First-principles data

Cu2B2SSe3 (C2), As_S defect, 1 out of 4 by HSE06 hybrid DFT => theoretical maximum gap around the Fermi energy 1.493 eV, theoretical HOMO-LUMO energy gap ΔE_HL 0.464 eV, net μ_spin per cell 1 μ_B, maximum spin magnetic moment on a single atom 0.167 μ_B
Sn3Br2I4 (P-3m1) by revPBE0 => theoretical maximum gap around the Fermi energy 2.984 eV, theoretical HOMO-LUMO energy gap ΔE_HL 2.984 eV
BiSb2GaSe6, neutral V_Sb defect (5-fold site) in a sheet, 20-atom supercell by HSEsol (remark: doubtful) => theoretical maximum gap around the Fermi energy 0.784 eV
CaTi2O4-type magnesium aluminium oxide, Ga_Al defect, 1 out of 20 by GGA-PBEsol => theoretical maximum gap around the Fermi energy 4.866 eV, theoretical HOMO-LUMO energy gap ΔE_HL 4.866 eV
Cd3Hg3S5Te (Cm), neutral V_S defect (site 3 of 3), 36-atom supercell by PBE0 => theoretical maximum gap around the Fermi energy 2.546 eV, theoretical HOMO-LUMO energy gap ΔE_HL 2.546 eV
MnSe2O5 (C2/c) by HSE06 hybrid DFT => theoretical maximum gap around the Fermi energy 3.746 eV, theoretical HOMO-LUMO energy gap ΔE_HL 3.746 eV, maximum spin magnetic moment on a single atom 4.458 μ_B
AgAlS2 (silver thioaluminate) (P3m1), Sn_S defect (4-fold site), 1 out of 18 by DD-r²SCANH (remark: doubtful: the run may have ended in a false, metastable or unconverged electronic or spin state) => theoretical maximum gap around the Fermi energy 0.667 eV, theoretical HOMO-LUMO energy gap ΔE_HL 0.000 eV, net μ_spin per cell 0.250 μ_B, maximum spin magnetic moment on a single atom 0.066 μ_B; vs expt.: undoped AgAlS2 (chalcopyrite, I-42d): band gap = 3.13 eV
ordered Ga0.4Al0.6N (I4/mmm) by DD-RSH-CAM => theoretical maximum gap around the Fermi energy 4.235 eV, theoretical HOMO-LUMO energy gap ΔE_HL 4.235 eV; vs expt.: Ga0.4Al0.6N (alloy, wurtzite, P63mc): band gap = 4.72 eV (film, 295 K, optical transmission)
Ba2LaTaO6 (C2/m) by B1WC => theoretical maximum gap around the Fermi energy 4.969 eV, theoretical HOMO-LUMO energy gap ΔE_HL 4.969 eV
Nb6Mn3O11 (P-3m1) by sX-LDA (remark: not the ground state) => theoretical maximum gap around the Fermi energy 0.902 eV, theoretical HOMO-LUMO energy gap ΔE_HL 0.902 eV, maximum spin magnetic moment on a single atom 4.673 μ_B
CdGa2Se2Te2 (P1) by r²SCANh => theoretical maximum gap around the Fermi energy 2.194 eV, theoretical HOMO-LUMO energy gap ΔE_HL 2.194 eV
In2Ga2Al3As7 (Cm) by PBEsol+D3(BJ) => theoretical maximum gap around the Fermi energy 0.799 eV, theoretical HOMO-LUMO energy gap ΔE_HL 0.799 eV
MgCr2Te4 (I41/amd), Ti substituting for Cr, 1 in 8 by HSE06 hybrid DFT => theoretical maximum gap around the Fermi energy 0.575 eV, theoretical HOMO-LUMO energy gap ΔE_HL 0.575 eV, net μ_spin per cell 22 μ_B, maximum spin magnetic moment on a single atom 3.299 μ_B
Pb4Sn3S5Se2 (Cm) by HSE06 hybrid DFT => theoretical maximum gap around the Fermi energy 0.269 eV, theoretical HOMO-LUMO energy gap ΔE_HL 0.269 eV
Ge2Bi3SbTe8 (P1) by HSE06 hybrid DFT => theoretical maximum gap around the Fermi energy 0.938 eV, theoretical HOMO-LUMO energy gap ΔE_HL 0.938 eV
CuPbAsS3 (Pmn21) by r²SCAN0 => theoretical maximum gap around the Fermi energy 2.587 eV, theoretical HOMO-LUMO energy gap ΔE_HL 2.587 eV; vs expt.: band gap = 1.33 eV (295 K)